First-principles data

## rhodium tribromide [C2/m], atomically thin sheet, 1-layer slab
r2SCAN+D3(BJ) results
electron affinity: 4.62 eV

## C3NH5Br [P-1], sheet, 2 layers
rVV10 results
electron affinity: 3.17 eV

## hafnium cobalt silicide (HfCoSi) [I4/mmm], (100) face, 7.4 Å slab
hybrid DFT (HSE06) results
work function: 4.21 eV

## delafossite cuprous aluminate [R-3m], substitutional tantalum on the copper site, 6.25% Ta doping
DFT (r2SCAN) results
remark: doubtful
largest spin moment on one atom: 0.586 μB

## gadolinium cobalt carbide (GdCoC) [P4₂/mmc], substitutional yttrium on the gadolinium site, 25% Y doping
MVS results
density of states within about 0.4 eV of the Fermi level: 0.533 states/eV per atom
spin polarisation near the Fermi level: -36.55 %
net spin moment of the cell: 24.64 μB
largest spin moment on one atom: 6.743 μB

## cerium osmium silicide (CeOsSi₃) [I4mm], (100) face, 8.3 Å slab
DFT (r2SCAN) results
surface energy: 1.56 J/m2

## AlGa₃S₂Se₄ [P1]
DFT (PBEsol) results
remark: doubtful: it relaxed to a cell whose proportions differ from the given one's by over 8%
hole mass (harmonic mean over directions): 1.040 m_e
shear modulus (Hill average): 20.89 GPa
Young's modulus (Hill average): 51.56 GPa
highest zone-centre vibration of the computed cell: 470.8 cm⁻¹
energy of mixing from Ga2SSe2 and Al2SSe2 in the Imm2 structure: 1.733 meV/atom
Poisson's ratio (Hill average): 0.234

## intermetallic Sr₃CaAl₈ [P3m1], neutral nitrogen at an interstitial site, 36 atoms per supercell, pure elements as reference
DFT-LDA results
remark: doubtful: it includes the strain energy of another functional's geometry
defect formation energy: -1.42 eV

## intermetallic TaRh₂ [C2/m]
MACE-MPA-0 (machine-learned potential) results
volume: 15.4 Å³/atom

## zinc tin antimonide [I-42d], substitutional cadmium on the tin site, sublattice concentration 1/8
hybrid DFT (HSE06) results
calculated widest gap near the Fermi level: 0.353 eV
calculated gap between filled and empty levels: 0.000 eV
experiment: undoped ZnSnSb2 (chalcopyrite, I-42d): band gap = 0.4 eV

## Zr6Sn2O [P4/mnc]
r2SCAN+SOC results
density of states within about 0.4 eV of the Fermi level: 0.638 states/eV per atom

## HgZnC4N4S4 [P1], As substituting for S, 1 in 8
DFT (r2SCAN) results
lattice constant a: 4.728 Å
lattice constant b: 8.265 Å
lattice constant c: 8.168 Å
mean distance from the doped site to its nearest neighbour: 1.881 Å
change in volume per atom: 3.072 %

## Na2In2SiS6 [Cc], neutral S interstitial, 44-atom cell
hybrid DFT (HSE06) results
calculated widest gap near the Fermi level: 2.730 eV
calculated gap between filled and empty levels: 2.730 eV
experiment: undoped Na2In2SiS6 (monoclinic, Cc): band gap = 3.27 eV

## indium gallium nitride (In₃Ga₂N₅) [Imm2], neutral indium antisite on the gallium site, 30 atoms per supercell, pure elements as reference
hybrid DFT (HSE06) results
remark: doubtful: it includes the strain energy of another functional's geometry
defect formation energy: 1.23 eV

## barium magnesium gold germanide (Ba₂MgAu₄Ge₃) [P-4m2], neutral magnesium self-interstitial, 30 atoms per supercell, pure elements as reference
SevenNet-0 (machine-learned potential) results
defect formation energy: 0.60 eV

## SnZrCl6 [R-3], Al substituting for Sn, 1 in 4
LAK results
net spin moment of the cell: 1 μB
largest spin moment on one atom: 0.212 μB

## zirconium tantalum molybdenum carbide (Zr₂TaMoC₄) [P1], substitutional niobium on the tantalum site, sublattice concentration 1/4
MS0 results
remark: doubtful: it includes the strain energy of another functional's geometry
substitution energy: -0.04 eV

## hafnium titanium vanadium nitride (Hf₂TiVN₄) [R-3m], (11-20) face, 6.2 Å slab
DFT (r2SCAN) results
surface energy: 2.84 J/m2

## intermetallic AgGa₂Al₃ (010) [C2/m], 8.7 Å slab
hybrid DFT (HSE06) results
calculated band gap: 0.00 eV

## intermetallic SrCa₂Pd₂ [P4/mbm]
DFT (r2SCAN) results
density of states within about 0.4 eV of the Fermi level: 0.408 states/eV per atom

## intermetallic FeCoNi (001) [Pnma], 11.2 Å slab
hybrid DFT (HSE06) results
work function: 3.89 eV

## intermetallic Ti₃In₃Al₂, (10-10)-cut slab, about 13 Å thick, orientation given in the ordered crystal's axes, with tin in place of the outermost aluminum
DFT (r2SCAN) results
work function: 4.12 eV

## Rb4Li4SeSTe2 [I4mm]
DFT (PBEsol) results
density: 3.649 g/cm³
mean distance to the nearest neighbour: 2.921 Å
lattice constant a: 6.620 Å
lattice constant c: 15.28 Å
mean distance from Se to its 4 nearest neighbours: 2.749 Å
mean distance from S to its 4 nearest neighbours: 2.583 Å

## LuHOS [P21/m]
MS-PBEl results
volume: 14.8 Å³/atom

## CdZnSSe (100) [Pmn2₁], 4.0 Å slab
DFT (r2SCAN) results
calculated band gap: 2.94 eV
experiment: Cd0.5Zn0.5S0.5Se0.5 (wurtzite, P63mc): band gap = 2.43 eV (film, 300 K, optical transmission)

## intermetallic Zr₃RhGa₅ [P31m], neutral rhodium self-interstitial, 27 atoms per supercell, pure elements as reference
hybrid DFT (HSE06) results
remark: doubtful: it includes the strain energy of another functional's geometry
defect formation energy: 2.01 eV

## intermetallic Sc₃PdGa₂ [P4/mmm]
DFT (PBEsol) results
volume: 17.9 Å³/atom

## potassium silver arsenide (K₃Ag₃As₂) [R-3m]
SevenNet-0+D3(BJ) (machine-learned potential) results
elastic constant C44: 9.36 GPa
Poisson's ratio (Hill average): 0.303
longitudinal speed of sound in a polycrystal: 2.897 km/s
transverse speed of sound in a polycrystal: 1.540 km/s
elastic Debye temperature: 171.3 K

## Nb3WC4 [R-3m], (11-20) surface, 7.8 Å film
DFT (r2SCAN) results
work function: 3.93 eV

## MgZnGeSiAs₄ [I-4]
MACE-MPA-0+D3(BJ) (machine-learned potential) results
elastic constant C44: 36.05 GPa
highest zone-centre vibration of the computed cell: 372.2 cm⁻¹
energy of mixing from Zn2GeSiAs4 and Mg2GeSiAs4 in the I-4 structure: 15.36 meV/atom
Poisson's ratio (Hill average): 0.348
longitudinal speed of sound in a polycrystal: 4.785 km/s
transverse speed of sound in a polycrystal: 2.309 km/s

## intermetallic LaPd₄Ag₂ [I4/mmm], neutral lanthanum vacancy defect, 28 atoms per supercell, pure elements as reference
DFT (r2SCAN) results
defect formation energy: 5.21 eV

## Hf3ZrPt4Al2Bi2 [C2]
hybrid DFT (HSE06) results
calculated band gap: 1.18 eV